Al(PO3NH3)(SO4) (space group P3) by r²SCAN+rVV10 => incompressibility 47 GPa
PbTa2N2Cl6 (space group C2/m) by the study of doping limits (r²SCAN+rVV10, against HSE06's band edges) => depth of the n-type pinning level below the bottom of the conduction band 0.70 eV
Nb5S2 (space group I4/mmm) by r²SCAN+rVV10 => ρ 7.32 g/cc, energy relative to competing phases 48 meV/atom, cohesive energy 6.39 eV/atom, density of states at the Fermi level 0.68 per eV per atom
Zn6In5GaAs6Te6 (space group Pmm2) by r²SCAN+rVV10 => hydrogenic donor binding energy 5.4 meV, a_B* of a hydrogen-like donor 104.5 Å, static dielectric constant for point-charge screening 12.7
Ba3Pd8Hg (space group R3m) by r²SCAN => enthalpy of formation -0.57 eV/atom
Y4Ge3 (space group I-43d), (100) surface by r²SCAN => γ_surf 1.27 J m⁻²
TiW3 (space group Fm-3m) by PBEsol, with faces that a learned potential relaxed and DFT didn't => formation energy of a 5 nm nanoparticle from MLIP-relaxed slabs (no DFT relaxation) 0.359 eV/atom
Ca4MgS5 (space group I4/m) by r²SCAN => enthalpy of formation -2.28 eV/atom
K2PdTe2 (space group Immm) by r²SCAN+rVV10 => atomic volume 32.0 Å3/atom
Ru2O5 (space group P4_2/mnm) by r²SCAN => ρ 5.30 g/cc, energy relative to competing phases 94 meV/atom
Li3La(CN2)3 (space group R3c) by r²SCAN => enthalpy of formation -0.73 eV/atom
BaCaGeO4 (space group Pnma) by an estimate of Ce³⁺'s light (PBEsol ΔSCF and a learned potential's force constants) => Ce(III) luminescence Stokes shift (est.) 0.36 eV, estimated spectral width of each of the two luminescence bands of trivalent cerium at 300 K 251 meV